NbSiC2 (space group P-4m2, #115) / r2SCAN meta-GGA / crystal density 4.909 g/cc / mean distance to the closest neighbouring atom 1.968 Å / a 3.229 Å / c lattice constant 9.409 Å / average nearest-neighbor distance at the 4-coordinate Nb site 2.076 Å
rock-salt MgSe, under uniaxial strain of -1.5% in the [110] direction / DFT (PBEsol) / crystal density 4.274 g/cc / mean distance to the closest neighbouring atom 2.710 Å / shortest bond length from Se to its first coordination sphere 2.710 Å / first-shell Se bond distance (max.) 2.733 Å / strain averaged over the two transverse directions 0.340 % [lab value: unstrained MgSe (rock salt, Fm-3m): density 4.2 g/cm³]
Ir3Cu (space group P-6m2) / DFT (PBEsol) / crystal density 19.57 g/cc / mean distance to the closest neighbouring atom 2.647 Å / a 2.694 Å / c lattice constant 8.642 Å / average nearest-neighbor distance at the 12-coordinate Ir site 2.683 Å
Sr4SO3 (space group Pm-3m, #221) / DFT (PBEsol) / crystal density 4.505 g/cc / mean distance to the closest neighbouring atom 2.707 Å / a 5.414 Å / O–neighbour distance averaged over the 6 closest atoms 2.707 Å / S–neighbour distance averaged over the 6 closest atoms 2.707 Å
CsCl-type RuSi, under uniaxial strain of -1.5% in the [110] direction / DFT (PBEsol) / crystal density 8.740 g/cc / mean distance to the closest neighbouring atom 2.496 Å / shortest bond length from Si to its first coordination sphere 2.496 Å / first-shell Si bond distance (max.) 2.537 Å / strain averaged over the two transverse directions 0.568 % [lab value: unstrained RuSi (β, B2, Pm-3m): density 8.5 g/cm³]
Cu3Au-type Pd3Sn / DFT (PBEsol) / crystal density 11.58 g/cc / mean distance to the closest neighbouring atom 2.810 Å / a 3.975 Å / average nearest-neighbor distance at the 12-coordinate Pd site 2.810 Å [lab value: a = 3.976 Å (single crystal, powder X-ray diffraction)]
YLuPt2Sb2 (space group P-4m2, #115) / DFT (PBEsol) / crystal density 10.90 g/cc / mean distance to the closest neighbouring atom 2.805 Å / Y–neighbour distance averaged over the 4 closest atoms 2.829 Å / Lu–neighbour distance averaged over the 4 closest atoms 2.793 Å
L21-TiNi2Al / DFT (PBEsol) / crystal density 6.455 g/cc / mean distance to the closest neighbouring atom 2.523 Å / a 5.826 Å / average nearest-neighbor distance at the 8-coordinate Al site 2.523 Å [lab value: density 6.38 g/cm³ (DO3), a = 5.85 Å (L2_1 (Heusler))]
NaInSe2 (space group R-3m, #166) / DFT (PBEsol) / crystal density 5.153 g/cc / mean distance to the closest neighbouring atom 2.824 Å / a 3.973 Å / c lattice constant 20.91 Å / average nearest-neighbor distance at the 6-coordinate Se site 2.885 Å [lab value: a = 3.972, c = 20.89 Å (powder, X-ray diffraction)]
Ru3Al (space group Immm, #71) / r2SCAN meta-GGA / crystal density 10.17 g/cc / mean distance to the closest neighbouring atom 2.515 Å / a 2.904 Å / unit cell dimension b 4.332 Å / c lattice constant 8.571 Å / average Ru-site bond length (first coordination sphere) 2.747 Å
B2 CoAl (space group Pm-3m, #221), under uniaxial strain of -1% in the [001] direction / DFT (PBEsol) / crystal density 6.372 g/cc / mean distance to the closest neighbouring atom 2.441 Å / shortest bond length from Co to its first coordination sphere 2.441 Å / first-shell Co bond distance (max.) 2.441 Å / strain averaged over the two transverse directions 0.288 % [lab value: unstrained CoAl (B2, Pm-3m): density 6.14 g/cm³ (from lattice parameters)]
Li2MgIn (space group Fm-3m, #225) / DFT (PBEsol) / crystal density 3.490 g/cc / mean distance to the closest neighbouring atom 2.870 Å / a 6.628 Å / average nearest-neighbor distance at the 8-coordinate In site 2.870 Å
WMo (space group P21/m, #11) / DFT (PBEsol) / crystal density 14.97 g/cc / mean distance to the closest neighbouring atom 2.715 Å / a 2.719 Å / unit cell dimension b 4.452 Å / c lattice constant 5.206 Å / angle between the a and c axes of the conventional cell 100.0 degrees
Nb2CP (space group P63/mmc) / DFT (PBEsol) / crystal density 7.127 g/cc / mean distance to the closest neighbouring atom 2.297 Å / a 3.266 Å / c lattice constant 11.54 Å / average nearest-neighbor distance at the 6-coordinate P site 2.563 Å [lab value: density 7.09 g/cm³ (theoretical density from lattice parameters), a = 3.28, c = 11.5 Å]
L21 HfCu2Al / DFT (PBEsol) / crystal density 9.571 g/cc / mean distance to the closest neighbouring atom 2.656 Å / a 6.134 Å / average nearest-neighbor distance at the 8-coordinate Hf site 2.656 Å [lab value: a = 6.172 Å (L2_1 (Heusler))]
body-centered tetragonal In, under uniaxial strain of +2% in the [100] direction / DFT (PBEsol) / crystal density 7.442 g/cc / mean distance to the closest neighbouring atom 3.273 Å / strain averaged over the two transverse directions -0.937 % [lab value: unstrained In (face-centered tetragonal, I4/mmm): density 7280 kg/m³ (293 K)]